Task: estimate the r2SCAN result for Al$_6$Zn$_2$HfLu$_3$ [R3m, No. 160].
Answer: density 7.578 g/cm3, mean NN distance 2.800 Å, cell length a 5.395 Å, unit cell dimension c 25.98 Å and mean Lu-site bond distance (CN = 16) 3.186 Å

Task: estimate the HSE06+D3(BJ) result for Zr$_2$TiS$_5$Se [Cm, No. 8] (-1.5% biaxial strain parallel to (001)).
Answer: calculated electronic band gap 1.1 eV

Task: estimate the PBEsol result for hexagonal InNi$_3$ (uniaxially strained by -2.4% along [0001], zero transverse strain).
Answer: D(E) averaged from about 0.2 eV below to about 0.2 eV above E$_F$ 1.073 states/eV per atom, spin polarization near E$_F$ -34.17 %, highest spin magnetic moment among all atomic sites 0.162 μ_B, strain energy 7.272 meV/atom and σ (uniaxial, tension positive) -8.308 GPa

Task: estimate the PBEsol result for Pd$_8$MoV [P4/m, No. 83].
Answer: ΔH$_f$ -0.2 eV/atom

Task: estimate the PBEsol result for lithium orthotellurate [R$\bar{3}$, No. 148] (remark: doubtful).
Answer: V/N 10 Å3/atom
Experimentally, it has a volume of 9.70 Å³/atom (diffraction).

Q: What does r2SCAN+rVV10 give for FeCr$_4$ [I4/m, No. 87]?
A: The magnetization M is 0.5 Bohr magnetons per atom.

Q: What does SevenNet-0 (machine-learned potential) give for Ga$_4$Al$_2$As$_3$Bi$_3$ [P3m1, No. 156]?
A: The ΔH$_f$ is -0.1 eV/atom.

Task: estimate the r2SCAN result for Mo$_2$W [P$\bar{1}$, No. 2] (at 15 GPa).
Answer: cell length a 2.696 Å, unit-cell parameter b 5.164 Å, unit cell dimension c 6.778 Å, density 13.80 g/cm3, mean NN distance 2.692 Å and minimum distance from Mo to its nearest neighbors 2.690 Å

Q: What does DD-RSH-CAM give for tetrafluorobenzene [P2$_1$/c, No. 14]?
A: The calculated minimum vertical band gap is 7.706 eV.

Q: What does PBEsol give for Na2Ga2SeTe3 [Fmm2] (+2.4% biaxial strain in the (010) plane)?
A: The conduction-band effective mass is 0.24 m0.

Task: estimate the PBEsol result for Al$_3$CuRu [I4mm, No. 107].
Answer: ΔH$_f$ -0.4 eV/atom

Task: estimate the r2SCAN result for ZnCu$_6$Ni [P4/mmm, No. 123] (-1.5% biaxial strain parallel to (001)).
Answer: strain perpendicular to the (001) plane 2.143 %

Task: estimate the HSE03 result for stannic selenide [R$\bar{3}$m, No. 166].
Answer: calculated electronic band gap 1.0 eV
Experimentally, SnSe2 (P-3m1) has a band gap of 1.0 eV (n-type).

Task: estimate the HSE06 result for CrW$_2$Se$_4$Te$_2$ [P3m1, No. 156] (at 8 GPa).
Answer: calculated electronic band gap 1.0 eV

Task: estimate the MS1 result for Rh$_3$Fe$_2$Ge [P$\bar{3}$m1, No. 164] (remark: doubtful: it includes the strain energy of another functional's geometry).
Answer: ΔH$_f$ -0.4 eV/atom

Q: What does r2SCAN give for Ni$_2$MgO$_3$ [C2/m, No. 12] (remark: doubtful)?
A: The conduction-band effective mass is 1.15 m0.